Relaxed structures from a DFT study of Be on Mo's site in MoTe2 (P63/mmc)

They can include metastable forms and reference structures, such as a clean host or a free molecule. Learned potentials proposed many of the starting structures, and made any amorphous part.

A periodic cell (BeMo17Te36, charge -3, net moment 1 μB), relaxed in r2SCAN+rVV10:
54
Lattice="10.6266 0 0 5.3133 9.2029 0 0 0 14.1809" pbc="T T T"
Te 1.78 0.997 1.699
Te 5.319 1.033 1.678
Te 5.273 7.15 1.739
Te 12.375 7.241 1.702
Te 8.903 1.068 1.843
Te 3.437 4.07 1.847
Te 7.053 4.131 1.792
Te 10.6 4.128 1.825
Te 8.844 7.213 1.753
Mo 3.592 1.907 3.546
Mo 7.032 8.16 3.522
Mo 6.948 2.038 3.562
Be 9.475 2.773 3.601
Mo 5.27 5.146 3.557
Mo 8.818 5.247 3.575
Mo 12.325 5.328 3.569
Mo 14.135 8.113 3.559
Mo 10.634 8.261 3.554
Te 1.68 1.07 5.223
Te 8.863 1.059 5.32
Te 3.445 4.062 5.274
Te 7.043 4.13 5.332
Te 8.816 7.255 5.35
Te 5.301 1.034 5.426
Te 10.585 4.198 5.382
Te 5.291 7.169 5.355
Te 12.378 7.251 5.419
Te 3.547 2.036 8.837
Te 7.1 2.041 8.842
Te 8.864 5.11 8.84
Te 12.408 5.107 8.837
Te 7.093 8.181 8.838
Te 14.184 8.181 8.843
Te 10.642 2.042 8.857
Te 5.321 5.105 8.858
Te 10.635 8.178 8.865
Mo 5.327 1.04 10.649
Mo 8.859 1.017 10.646
Mo 3.542 4.077 10.644
Mo 7.109 4.081 10.649
Mo 10.64 4.109 10.646
Mo 8.852 7.149 10.648
Mo 12.426 7.147 10.645
Mo 5.332 7.167 10.648
Mo 1.801 1.008 10.651
Te 10.64 2.042 12.435
Te 5.321 5.101 12.436
Te 10.639 8.174 12.428
Te 14.181 8.181 12.449
Te 3.549 2.037 12.462
Te 7.104 2.038 12.458
Te 8.867 5.107 12.455
Te 12.409 5.106 12.452
Te 7.096 8.176 12.466

A periodic cell (BeMo17Te36, charge -3, net moment 1 μB), relaxed in r2SCAN+rVV10:
54
Lattice="10.6266 0 0 5.3133 9.2029 0 0 0 14.1809" pbc="T T T"
Te 8.714 0.943 1.594
Te 5.247 1.004 1.678
Te 12.341 7.143 1.699
Te 5.314 7.154 1.749
Te 8.851 7.187 1.696
Te 1.68 1.015 1.85
Te 3.507 4.085 1.808
Te 7.098 4.088 1.775
Te 10.571 4.059 1.845
Mo 6.972 1.98 3.485
Mo 5.319 5.128 3.545
Mo 14.101 8.111 3.485
Mo 10.597 8.198 3.54
Mo 3.609 1.984 3.571
Be 11.629 2.649 3.627
Mo 12.367 5.214 3.574
Mo 8.823 5.26 3.563
Mo 7.134 8.086 3.561
Te 9.011 1.117 5.023
Te 3.531 4.096 5.317
Te 7.098 4.051 5.296
Te 5.277 7.177 5.323
Te 1.788 0.984 5.369
Te 5.339 1.012 5.385
Te 10.594 4.166 5.384
Te 8.864 7.195 5.417
Te 12.395 7.218 5.364
Te 7.078 2.041 8.831
Te 10.605 2.047 8.849
Te 3.528 2.051 8.834
Te 5.296 5.115 8.849
Te 8.838 5.117 8.831
Te 12.38 5.115 8.828
Te 7.063 8.187 8.829
Te 14.151 8.195 8.829
Te 10.614 8.187 8.859
Mo 1.771 1.02 10.633
Mo 5.306 1.047 10.643
Mo 8.826 1.02 10.649
Mo 3.512 4.091 10.64
Mo 7.084 4.085 10.633
Mo 10.614 4.117 10.636
Mo 5.297 7.181 10.634
Mo 8.824 7.16 10.634
Mo 12.401 7.152 10.638
Te 3.519 2.047 12.445
Te 10.614 2.051 12.427
Te 5.298 5.114 12.421
Te 8.838 5.117 12.439
Te 12.378 5.111 12.449
Te 7.067 8.189 12.443
Te 10.609 8.177 12.421
Te 7.073 2.047 12.458
Te 14.152 8.185 12.452

A periodic cell (BeMo17Te36, charge -4), relaxed in r2SCAN+rVV10:
54
Lattice="10.6266 0 0 5.3133 9.2029 0 0 0 14.1809" pbc="T T T"
Te 5.254 1.031 1.602
Te 8.736 0.997 1.61
Te 12.339 7.185 1.614
Te 3.483 4.104 1.734
Te 7.067 4.125 1.686
Te 5.298 7.179 1.683
Te 8.841 7.209 1.658
Te 1.661 1.043 1.77
Te 10.554 4.086 1.759
Mo 6.937 2.051 3.429
Mo 14.083 8.109 3.435
Mo 3.6 1.984 3.489
Be 11.693 2.715 3.547
Mo 5.297 5.144 3.471
Mo 8.808 5.235 3.479
Mo 12.329 5.26 3.488
Mo 7.109 8.145 3.485
Mo 10.611 8.227 3.468
Te 8.921 1.101 5.034
Te 3.496 4.113 5.229
Te 7.066 4.098 5.234
Te 5.272 7.19 5.248
Te 1.745 1.015 5.273
Te 5.322 1.035 5.32
Te 10.564 4.152 5.277
Te 8.851 7.208 5.296
Te 12.374 7.235 5.312
Te 7.083 2.025 8.746
Te 12.379 5.102 8.749
Te 3.531 2.04 8.759
Te 10.608 2.036 8.788
Te 5.299 5.102 8.79
Te 8.844 5.108 8.754
Te 7.071 8.174 8.751
Te 10.616 8.171 8.798
Te 14.152 8.183 8.753
Mo 1.786 0.998 10.565
Mo 5.316 1.044 10.574
Mo 8.81 1.007 10.576
Mo 3.499 4.079 10.571
Mo 7.103 4.06 10.565
Mo 10.615 4.122 10.57
Mo 8.817 7.142 10.569
Mo 12.411 7.128 10.573
Mo 5.303 7.185 10.568
Te 10.614 2.037 12.348
Te 5.3 5.102 12.344
Te 10.612 8.165 12.347
Te 3.524 2.036 12.381
Te 7.079 2.034 12.401
Te 8.841 5.107 12.385
Te 12.381 5.098 12.394
Te 7.073 8.179 12.388
Te 14.157 8.179 12.391

A periodic cell (BeMo37Te76, charge -2, net moment 2 μB), relaxed in r2SCAN+rVV10:
114
Lattice="-12.3977 -9.2029 0 -14.1688 6.1353 0 -7.0844 0 -14.1809" pbc="T T T"
Te -28.283 -2.051 -12.456
Te -10.66 -2.053 -12.462
Te -21.234 -1.976 -12.458
Te -17.691 -1.994 -12.467
Te -12.419 1.011 -12.474
Te -17.66 4.092 -12.454
Te -17.68 -8.187 -12.392
Te -26.533 -5.107 -12.414
Te -22.991 -5.11 -12.416
Te -19.478 -5.064 -12.402
Te -15.929 -5.103 -12.414
Te -24.755 -2.034 -12.433
Te -14.168 -2.035 -12.412
Te -26.559 1.015 -12.432
Te -15.922 1.042 -12.44
Te -23.019 1.058 -12.423
Te -19.461 1.058 -12.418
Te -21.242 4.119 -12.422
Te -8.834 1.038 -12.258
Mo -15.807 -7.177 -10.634
Be -18.321 -6.471 -10.645
Mo -28.315 -4.072 -10.633
Mo -24.761 -4.07 -10.634
Mo -14.145 -4.089 -10.634
Mo -21.276 -3.957 -10.637
Mo -17.669 -3.956 -10.637
Mo -8.926 -1.116 -10.628
Mo -26.527 -1.036 -10.634
Mo -22.997 -0.986 -10.634
Mo -19.446 -1.004 -10.636
Mo -15.948 -0.985 -10.634
Mo -12.385 -0.997 -10.63
Mo -14.151 2.028 -10.632
Mo -10.751 2.024 -10.629
Mo -24.816 2.06 -10.632
Mo -21.243 2.077 -10.632
Mo -17.665 2.068 -10.634
Mo -19.403 5.031 -10.632
Te -8.845 1.033 -8.987
Te -17.682 -8.185 -8.878
Te -22.988 -5.105 -8.852
Te -19.475 -5.071 -8.879
Te -15.931 -5.102 -8.857
Te -14.17 -2.037 -8.851
Te -19.459 1.055 -8.85
Te -14.136 4.098 -8.851
Te -12.391 -5.122 -8.834
Te -10.663 -2.057 -8.798
Te -28.283 -2.048 -8.81
Te -24.753 -2.034 -8.834
Te -21.231 -1.979 -8.815
Te -17.692 -1.997 -8.803
Te -15.923 1.041 -8.827
Te -12.424 1.011 -8.786
Te -23.019 1.056 -8.843
Te -21.239 4.117 -8.839
Te -17.658 4.091 -8.81
Te -15.942 -7.155 -5.351
Te -19.482 -7.158 -5.348
Te -12.395 -7.156 -5.337
Te -24.796 -4.089 -5.342
Te -21.255 -4.087 -5.347
Te -17.709 -4.092 -5.35
Te -14.171 -4.091 -5.34
Te -10.629 -4.093 -5.339
Te -23.027 -1.023 -5.34
Te -19.483 -1.021 -5.341
Te -15.938 -1.022 -5.338
Te -12.399 -1.027 -5.338
Te -8.856 -1.019 -5.348
Te -5.311 -1.021 -5.347
Te -21.255 2.042 -5.343
Te -17.712 2.046 -5.341
Te -10.621 2.044 -5.349
Te -14.17 2.05 -5.338
Te -15.937 5.112 -5.341
Mo -19.48 -5.109 -3.551
Mo -14.172 -8.179 -3.548
Mo -23.026 -5.111 -3.546
Mo -15.942 -5.114 -3.542
Mo -12.399 -5.11 -3.538
Mo -8.858 -5.115 -3.543
Mo -24.794 -2.046 -3.539
Mo -21.256 -2.043 -3.542
Mo -17.711 -2.048 -3.546
Mo -14.171 -2.048 -3.54
Mo -10.625 -2.046 -3.544
Mo -7.085 -2.046 -3.549
Mo -19.483 1.023 -3.543
Mo -15.94 1.024 -3.542
Mo -12.397 1.024 -3.548
Mo -8.855 1.022 -3.546
Mo -5.311 1.024 -3.548
Mo -17.711 4.092 -3.543
Mo -14.168 4.093 -3.538
Te -8.852 -1.022 -1.75
Te -5.316 -1.022 -1.75
Te -7.082 2.049 -1.752
Te -15.937 -7.16 -1.742
Te -12.401 -7.159 -1.742
Te -24.793 -4.089 -1.738
Te -21.25 -4.092 -1.749
Te -17.712 -4.092 -1.745
Te -14.169 -4.093 -1.738
Te -10.626 -4.091 -1.738
Te -7.086 -4.091 -1.747
Te -23.027 -1.023 -1.736
Te -19.48 -1.023 -1.748
Te -15.942 -1.022 -1.744
Te -12.396 -1.02 -1.747
Te -17.711 2.046 -1.746
Te -14.166 2.046 -1.743
Te -10.625 2.045 -1.75
Te -15.94 5.121 -1.741

A periodic cell (BeMo37Te76), relaxed in r2SCAN+rVV10:
114
Lattice="-12.3977 -9.2029 0 -14.1688 6.1353 0 -7.0844 0 -14.1809" pbc="T T T"
Te -23.027 -5.098 -12.474
Te -15.908 -5.094 -12.469
Te -10.677 -2.07 -12.518
Te -21.254 -1.984 -12.467
Te -17.691 -2.027 -12.467
Te -15.945 1.035 -12.461
Te -12.446 1.003 -12.503
Te -17.674 4.09 -12.465
Te -17.662 -8.222 -12.387
Te -26.556 -5.114 -12.401
Te -19.505 -5.07 -12.384
Te -28.302 -2.037 -12.444
Te -24.771 -2.035 -12.443
Te -14.164 -2.033 -12.393
Te -26.556 1.015 -12.423
Te -19.475 1.039 -12.405
Te -23.025 1.054 -12.417
Te -21.231 4.104 -12.43
Te -8.781 1.036 -12.026
Be -18.339 -6.503 -10.652
Mo -21.33 -3.983 -10.667
Mo -15.826 -7.109 -10.636
Mo -28.355 -4.079 -10.631
Mo -24.751 -4.071 -10.645
Mo -14.17 -4.115 -10.635
Mo -17.619 -4.02 -10.645
Mo -8.964 -1.282 -10.625
Mo -19.462 -1.051 -10.643
Mo -26.526 -1.04 -10.63
Mo -23.01 -1.001 -10.636
Mo -15.966 -0.977 -10.641
Mo -12.333 -0.991 -10.635
Mo -14.172 1.992 -10.639
Mo -24.811 2.099 -10.627
Mo -21.26 2.09 -10.622
Mo -17.667 2.068 -10.636
Mo -10.875 2.102 -10.639
Mo -19.397 4.974 -10.596
Te -8.802 1.067 -9.245
Te -17.668 -8.231 -8.903
Te -19.486 -5.085 -8.899
Te -14.166 -2.029 -8.881
Te -19.467 1.024 -8.865
Te -14.147 4.089 -8.873
Te -23.014 -5.089 -8.831
Te -15.915 -5.092 -8.81
Te -12.391 -5.12 -8.839
Te -28.305 -2.037 -8.819
Te -24.766 -2.046 -8.829
Te -21.239 -2.018 -8.825
Te -17.694 -2.033 -8.819
Te -23.03 1.045 -8.842
Te -15.94 1.028 -8.818
Te -12.445 1.009 -8.773
Te -21.243 4.097 -8.794
Te -17.646 4.053 -8.783
Te -10.685 -2.067 -8.742
Te -19.485 -7.161 -5.347
Te -15.943 -7.154 -5.349
Te -12.395 -7.155 -5.338
Te -24.801 -4.088 -5.337
Te -21.257 -4.087 -5.345
Te -17.708 -4.091 -5.346
Te -14.169 -4.09 -5.334
Te -10.629 -4.098 -5.336
Te -23.029 -1.025 -5.338
Te -19.483 -1.023 -5.343
Te -15.938 -1.023 -5.341
Te -12.401 -1.026 -5.337
Te -8.86 -1.011 -5.346
Te -5.31 -1.023 -5.345
Te -21.256 2.039 -5.344
Te -17.712 2.044 -5.34
Te -10.616 2.041 -5.346
Te -14.171 2.052 -5.338
Te -15.939 5.11 -5.341
Mo -14.171 -8.177 -3.553
Mo -19.481 -5.111 -3.554
Mo -7.089 -2.045 -3.555
Mo -23.026 -5.113 -3.548
Mo -15.941 -5.114 -3.54
Mo -12.399 -5.113 -3.535
Mo -8.857 -5.115 -3.542
Mo -24.796 -2.044 -3.536
Mo -21.256 -2.043 -3.545
Mo -17.711 -2.046 -3.547
Mo -14.171 -2.045 -3.54
Mo -10.624 -2.045 -3.548
Mo -19.482 1.023 -3.546
Mo -15.94 1.022 -3.544
Mo -12.396 1.026 -3.549
Mo -8.854 1.023 -3.539
Mo -5.311 1.025 -3.549
Mo -17.71 4.09 -3.542
Mo -14.172 4.093 -3.538
Te -21.252 -4.092 -1.753
Te -7.084 -4.088 -1.751
Te -19.482 -1.023 -1.75
Te -12.394 -1.021 -1.75
Te -8.853 -1.025 -1.75
Te -5.319 -1.024 -1.757
Te -7.081 2.051 -1.752
Te -15.935 -7.164 -1.748
Te -12.406 -7.161 -1.742
Te -24.793 -4.092 -1.745
Te -17.716 -4.091 -1.75
Te -14.17 -4.089 -1.74
Te -10.625 -4.09 -1.742
Te -23.024 -1.023 -1.739
Te -15.944 -1.022 -1.746
Te -17.711 2.041 -1.75
Te -14.167 2.043 -1.746
Te -10.629 2.045 -1.75
Te -15.943 5.127 -1.745

A periodic cell (BeMo37Te76, charge +2), relaxed in r2SCAN+rVV10:
114
Lattice="-12.3977 -9.2029 0 -14.1688 6.1353 0 -7.0844 0 -14.1809" pbc="T T T"
Te -10.714 -2.098 -12.57
Te -12.501 0.995 -12.564
Te -23.037 -5.094 -12.509
Te -15.917 -5.092 -12.462
Te -28.337 -2.026 -12.464
Te -24.791 -2.037 -12.47
Te -21.252 -1.984 -12.502
Te -17.701 -2.045 -12.483
Te -26.57 1.011 -12.451
Te -23.037 1.03 -12.453
Te -15.972 1.041 -12.47
Te -21.246 4.095 -12.497
Te -17.686 4.084 -12.499
Te -26.583 -5.101 -12.438
Te -14.185 -2.04 -12.425
Te -19.483 1.024 -12.436
Te -17.761 -8.151 -12.285
Te -19.504 -5.15 -12.298
Te -8.906 0.992 -12.14
Mo -28.374 -4.073 -10.651
Mo -24.772 -4.077 -10.675
Mo -21.326 -3.972 -10.703
Mo -8.994 -1.296 -10.696
Mo -19.468 -1.052 -10.657
Mo -26.54 -1.039 -10.653
Mo -23.015 -1.023 -10.661
Mo -15.978 -0.987 -10.66
Mo -12.351 -0.984 -10.674
Mo -14.172 2.016 -10.669
Mo -24.809 2.083 -10.666
Mo -21.272 2.079 -10.668
Mo -17.714 2.084 -10.656
Mo -10.929 2.077 -10.7
Mo -19.429 4.994 -10.668
Mo -15.825 -7.082 -10.608
Mo -14.165 -4.104 -10.647
Mo -17.603 -4.018 -10.618
Be -18.29 -6.479 -10.413
Te -8.829 1.054 -9.317
Te -23.025 -5.114 -8.879
Te -12.38 -5.12 -8.858
Te -19.489 -5.015 -8.855
Te -24.774 -2.057 -8.851
Te -14.165 -2.017 -8.895
Te -23.031 1.032 -8.874
Te -19.493 1.031 -8.881
Te -15.958 1.042 -8.854
Te -21.272 4.105 -8.857
Te -14.165 4.094 -8.889
Te -17.613 -8.24 -8.835
Te -15.881 -5.065 -8.778
Te -10.693 -2.068 -8.783
Te -28.295 -2.044 -8.822
Te -21.237 -2.024 -8.829
Te -17.697 -2.011 -8.817
Te -12.461 1.003 -8.798
Te -17.689 4.094 -8.808
Te -19.486 -7.162 -5.356
Te -15.938 -7.15 -5.351
Te -21.257 -4.088 -5.351
Te -17.703 -4.09 -5.354
Te -23.028 -1.022 -5.35
Te -15.938 -1.022 -5.352
Te -8.859 -1.013 -5.358
Te -21.258 2.041 -5.354
Te -10.617 2.04 -5.361
Te -12.392 -7.156 -5.349
Te -24.799 -4.09 -5.345
Te -14.165 -4.087 -5.344
Te -10.625 -4.097 -5.349
Te -19.485 -1.021 -5.35
Te -12.399 -1.025 -5.347
Te -5.312 -1.025 -5.344
Te -17.712 2.045 -5.349
Te -14.171 2.053 -5.348
Te -15.937 5.109 -5.348
Mo -14.167 -8.178 -3.561
Mo -23.023 -5.119 -3.558
Mo -19.48 -5.111 -3.564
Mo -8.857 -5.115 -3.551
Mo -21.259 -2.042 -3.554
Mo -17.711 -2.044 -3.558
Mo -14.171 -2.044 -3.551
Mo -10.623 -2.047 -3.558
Mo -7.093 -2.047 -3.56
Mo -19.485 1.025 -3.556
Mo -15.938 1.021 -3.554
Mo -12.395 1.028 -3.561
Mo -8.857 1.024 -3.553
Mo -5.313 1.027 -3.556
Mo -15.936 -5.108 -3.546
Mo -12.395 -5.113 -3.549
Mo -24.794 -2.042 -3.549
Mo -17.707 4.091 -3.548
Mo -14.171 4.091 -3.544
Te -15.931 -7.163 -1.759
Te -12.402 -7.16 -1.756
Te -24.787 -4.09 -1.756
Te -21.252 -4.093 -1.764
Te -17.716 -4.089 -1.761
Te -14.162 -4.088 -1.751
Te -10.625 -4.091 -1.753
Te -7.085 -4.089 -1.759
Te -19.484 -1.023 -1.762
Te -15.945 -1.024 -1.758
Te -12.394 -1.02 -1.765
Te -8.857 -1.023 -1.761
Te -5.319 -1.024 -1.771
Te -17.709 2.037 -1.762
Te -14.165 2.04 -1.757
Te -10.629 2.043 -1.76
Te -7.087 2.053 -1.765
Te -15.94 5.129 -1.753
Te -23.026 -1.023 -1.748

A periodic cell (BeMo37Te76, charge -1, net moment 1 μB), relaxed in r2SCAN+rVV10:
114
Lattice="-12.3977 -9.2029 0 -14.1688 6.1353 0 -7.0844 0 -14.1809" pbc="T T T"
Te -10.665 -2.062 -12.491
Te -28.292 -2.048 -12.457
Te -21.239 -1.987 -12.456
Te -17.685 -2.003 -12.467
Te -15.923 1.038 -12.45
Te -12.427 1.009 -12.501
Te -21.23 4.087 -12.452
Te -17.666 4.082 -12.46
Te -17.679 -8.206 -12.387
Te -26.542 -5.109 -12.409
Te -23.009 -5.091 -12.443
Te -15.925 -5.101 -12.432
Te -19.486 -5.048 -12.394
Te -24.767 -2.032 -12.436
Te -14.159 -2.036 -12.403
Te -26.564 1.013 -12.436
Te -19.46 1.037 -12.418
Te -23.027 1.054 -12.419
Te -8.751 1.077 -12.042
Mo -15.816 -7.158 -10.637
Be -18.307 -6.457 -10.636
Mo -28.33 -4.073 -10.635
Mo -24.758 -4.067 -10.635
Mo -14.154 -4.104 -10.636
Mo -21.306 -3.966 -10.636
Mo -17.65 -3.97 -10.636
Mo -8.917 -1.233 -10.636
Mo -26.531 -1.033 -10.635
Mo -23.005 -0.994 -10.636
Mo -19.449 -1.024 -10.636
Mo -15.947 -0.977 -10.637
Mo -12.354 -0.984 -10.635
Mo -14.147 2.011 -10.635
Mo -24.827 2.076 -10.636
Mo -21.237 2.073 -10.635
Mo -17.663 2.06 -10.636
Mo -10.839 2.083 -10.635
Mo -19.42 5.003 -10.636
Te -8.752 1.079 -9.231
Te -17.677 -8.207 -8.887
Te -19.483 -5.049 -8.876
Te -14.159 -2.034 -8.868
Te -19.459 1.035 -8.854
Te -23.027 1.053 -8.852
Te -14.145 4.094 -8.86
Te -23.009 -5.09 -8.827
Te -15.925 -5.101 -8.841
Te -12.394 -5.122 -8.835
Te -10.664 -2.062 -8.78
Te -28.293 -2.045 -8.815
Te -24.765 -2.032 -8.834
Te -21.238 -1.988 -8.817
Te -17.683 -2.003 -8.805
Te -15.924 1.037 -8.823
Te -12.428 1.009 -8.769
Te -21.229 4.087 -8.82
Te -17.667 4.081 -8.812
Te -15.942 -7.154 -5.353
Te -17.708 -4.09 -5.35
Te -19.484 -7.161 -5.348
Te -12.394 -7.155 -5.337
Te -24.8 -4.088 -5.338
Te -21.257 -4.086 -5.347
Te -14.17 -4.091 -5.34
Te -10.63 -4.095 -5.338
Te -23.03 -1.024 -5.337
Te -19.485 -1.022 -5.341
Te -15.938 -1.022 -5.341
Te -12.399 -1.026 -5.341
Te -8.856 -1.013 -5.347
Te -5.309 -1.024 -5.345
Te -21.256 2.038 -5.342
Te -17.713 2.045 -5.34
Te -10.615 2.041 -5.348
Te -14.17 2.052 -5.339
Te -15.937 5.109 -5.341
Mo -14.171 -8.178 -3.554
Mo -19.48 -5.11 -3.555
Mo -7.086 -2.046 -3.552
Mo -12.395 1.025 -3.552
Mo -23.025 -5.114 -3.549
Mo -15.941 -5.113 -3.543
Mo -12.399 -5.11 -3.537
Mo -8.858 -5.115 -3.542
Mo -24.795 -2.045 -3.535
Mo -21.258 -2.044 -3.542
Mo -17.711 -2.046 -3.548
Mo -14.171 -2.046 -3.543
Mo -10.623 -2.045 -3.548
Mo -19.483 1.023 -3.544
Mo -15.939 1.023 -3.545
Mo -8.852 1.023 -3.541
Mo -5.31 1.025 -3.55
Mo -17.709 4.091 -3.541
Mo -14.169 4.093 -3.536
Te -21.251 -4.094 -1.752
Te -12.395 -1.021 -1.752
Te -8.852 -1.024 -1.751
Te -5.316 -1.022 -1.754
Te -10.627 2.044 -1.751
Te -7.08 2.051 -1.754
Te -15.934 -7.162 -1.748
Te -12.406 -7.159 -1.743
Te -24.79 -4.092 -1.741
Te -17.714 -4.091 -1.75
Te -14.171 -4.09 -1.742
Te -10.626 -4.088 -1.741
Te -7.085 -4.089 -1.748
Te -23.025 -1.023 -1.735
Te -19.481 -1.024 -1.749
Te -15.942 -1.022 -1.747
Te -17.711 2.043 -1.748
Te -14.165 2.042 -1.747
Te -15.941 5.126 -1.744

A periodic cell (BeMo37Te76, charge +1, net moment 1 μB), relaxed in r2SCAN+rVV10 with forces of up to 0.13 eV/Å left:
114
Lattice="-12.3977 -9.2029 0 -14.1688 6.1353 0 -7.0844 0 -14.1809" pbc="T T T"
Te -15.888 -5.081 -12.466
Te -10.686 -2.082 -12.526
Te -28.307 -2.038 -12.459
Te -21.233 -2.003 -12.478
Te -17.688 -2.025 -12.467
Te -15.946 1.035 -12.454
Te -12.462 1.001 -12.526
Te -21.238 4.075 -12.454
Te -17.672 4.084 -12.481
Te -17.686 -8.185 -12.35
Te -26.567 -5.106 -12.417
Te -23.026 -5.09 -12.446
Te -19.474 -5.084 -12.352
Te -24.777 -2.036 -12.446
Te -14.158 -2.03 -12.405
Te -26.557 1.011 -12.442
Te -23.027 1.031 -12.434
Te -19.464 1.019 -12.422
Te -8.824 1.038 -12.057
Mo -15.811 -7.095 -10.634
Be -18.294 -6.465 -10.585
Mo -28.359 -4.071 -10.64
Mo -24.78 -4.068 -10.642
Mo -14.147 -4.102 -10.638
Mo -21.304 -3.964 -10.637
Mo -17.594 -4.006 -10.633
Mo -8.97 -1.279 -10.647
Mo -19.459 -1.052 -10.639
Mo -26.538 -1.034 -10.64
Mo -23.001 -1.016 -10.642
Mo -15.958 -0.986 -10.641
Mo -12.341 -0.98 -10.643
Mo -21.249 2.049 -10.644
Mo -14.165 2.013 -10.643
Mo -24.816 2.07 -10.644
Mo -17.684 2.07 -10.641
Mo -10.9 2.072 -10.646
Mo -19.409 5.001 -10.644
Te -8.815 1.039 -9.247
Te -17.671 -8.199 -8.907
Te -19.479 -5.066 -8.905
Te -14.155 -2.025 -8.876
Te -23.027 1.033 -8.853
Te -19.466 1.021 -8.86
Te -14.167 4.095 -8.866
Te -23.029 -5.094 -8.837
Te -15.884 -5.078 -8.803
Te -12.382 -5.122 -8.84
Te -10.683 -2.078 -8.764
Te -28.302 -2.04 -8.817
Te -24.774 -2.037 -8.837
Te -21.238 -1.997 -8.802
Te -17.685 -2.018 -8.807
Te -15.943 1.036 -8.83
Te -12.456 1.004 -8.762
Te -21.242 4.077 -8.837
Te -17.674 4.085 -8.801
Te -8.857 -1.012 -5.351
Te -10.616 2.04 -5.351
Te -19.486 -7.162 -5.348
Te -15.942 -7.153 -5.348
Te -12.394 -7.157 -5.343
Te -24.801 -4.09 -5.339
Te -21.255 -4.088 -5.347
Te -17.708 -4.091 -5.347
Te -14.168 -4.089 -5.339
Te -10.627 -4.096 -5.341
Te -23.028 -1.024 -5.342
Te -19.483 -1.021 -5.343
Te -15.938 -1.022 -5.342
Te -12.4 -1.026 -5.341
Te -5.31 -1.022 -5.342
Te -21.255 2.04 -5.348
Te -17.712 2.046 -5.342
Te -14.173 2.053 -5.339
Te -15.938 5.109 -5.34
Mo -14.17 -8.178 -3.555
Mo -23.025 -5.116 -3.552
Mo -19.481 -5.113 -3.555
Mo -10.623 -2.045 -3.553
Mo -7.089 -2.045 -3.557
Mo -12.396 1.025 -3.554
Mo -15.939 -5.112 -3.543
Mo -12.397 -5.114 -3.543
Mo -8.855 -5.114 -3.547
Mo -24.796 -2.044 -3.542
Mo -21.256 -2.043 -3.548
Mo -17.71 -2.046 -3.549
Mo -14.17 -2.045 -3.544
Mo -19.483 1.025 -3.548
Mo -15.94 1.022 -3.546
Mo -8.855 1.023 -3.544
Mo -5.313 1.028 -3.548
Mo -17.709 4.092 -3.542
Mo -14.172 4.094 -3.537
Te -21.252 -4.092 -1.758
Te -17.714 -4.091 -1.752
Te -7.084 -4.087 -1.754
Te -19.482 -1.023 -1.755
Te -12.394 -1.021 -1.756
Te -8.854 -1.025 -1.754
Te -5.319 -1.023 -1.76
Te -17.711 2.041 -1.752
Te -10.63 2.044 -1.753
Te -7.084 2.05 -1.754
Te -15.933 -7.161 -1.749
Te -12.404 -7.161 -1.749
Te -24.791 -4.091 -1.748
Te -14.167 -4.091 -1.746
Te -10.625 -4.09 -1.75
Te -23.025 -1.022 -1.746
Te -15.942 -1.024 -1.749
Te -14.166 2.041 -1.749
Te -15.941 5.128 -1.745
